Calculations on Mg6AsP3 in Ia-3, cubic with r2SCAN+rVV10 yield a mean atomic volume of 22.0 Å3/atom.

With HSE06+D3, we obtain for Cs2LiCuTe2 in Pccm, orthorhombic a mean atomic volume of 30.5 Å3/atom.

Calculations on Lu15AgBi16O48 in P1, triclinic with DFT (r2SCAN) yield a mean atomic volume of 15.4 Å3/atom.

With r2SCAN+rVV10, we obtain for Ta4SbAs3 in Pmm2, orthorhombic a mean atomic volume of 18.1 Å3/atom.

Calculations on LiCuO in I4/mmm with DFT-PBEsol yield a mean atomic volume of 11.2 Å3/atom. Experimentally, it has a volume of 11.50 Å³/atom (diffraction).

With r2SCAN+rVV10, we obtain for LiH4F5 in I4/m a mean atomic volume of 8.1 Å3/atom.

With r2SCAN+rVV10, we obtain for Bi2SF4 in Cmc2_1, orthorhombic a mean atomic volume of 16.4 Å3/atom.

With r2SCAN+rVV10, we obtain for K2TcO3F3 in P3m1, trigonal a mean atomic volume of 14.2 Å3/atom.

Calculations on Mg2TiIr2 in I4/mmm with DFT (r2SCAN) yield a mean atomic volume of 15.9 Å3/atom.

Calculations on TlLaTe2 in R-3m, rhombohedral with r2SCAN+rVV10 yield a mean atomic volume of 37.5 Å3/atom.

Calculations on Co2Ni13 in P-1, triclinic with DFT (r2SCAN) yield a mean atomic volume of 10.5 Å3/atom.

With DFT (r2SCAN), we obtain for TaV2ZnC2 in P6_3/mmc, hexagonal a mean atomic volume of 11.8 Å3/atom.

With hybrid DFT (HSE06), we obtain for KBeSb in P6_3/mmc, hexagonal a mean atomic volume of 27.7 Å3/atom.

With DFT (r2SCAN), we obtain for MgRhIr2O8 in Immm, orthorhombic a mean atomic volume of 10.6 Å3/atom.

With DFT (r2SCAN), we obtain for GaAl3Ge2SbAs3 in R3m, rhombohedral a mean atomic volume of 24.2 Å3/atom.

Calculations on Bi7Cu8P16TeSe48 in C2, monoclinic with r2SCAN+D4 yield a mean atomic volume of 25.2 Å3/atom.

Calculations on Sr5Sb2O2 in Pnma, orthorhombic with DFT (r2SCAN) yield a mean atomic volume of 29.6 Å3/atom.

With r2SCAN+rVV10, we obtain for La5AgS8 in I-4, tetragonal a mean atomic volume of 23.4 Å3/atom.

With DFT (r2SCAN), we obtain for Rb2SrTa2O7 in I4/mmm, tetragonal a mean atomic volume of 15.0 Å3/atom.

Calculations on Ba2Au2Bi in Immm, orthorhombic with r2SCAN+rVV10 yield a mean atomic volume of 30.9 Å3/atom.

With DFT (r2SCAN), we obtain for LiCuAl2Ge4N8 in P1, triclinic a mean atomic volume of 10.8 Å3/atom.

Calculations on Ag3SF in P1, triclinic with r2SCAN+rVV10 yield a mean atomic volume of 16.3 Å3/atom.

With r2SCAN+rVV10, we obtain for Rb8H3S in R-3m, rhombohedral a mean atomic volume of 46.9 Å3/atom.

Calculations on Sr2Ca3V3O13 in P1, triclinic with r2SCAN+U yield a mean atomic volume of 14.0 Å3/atom.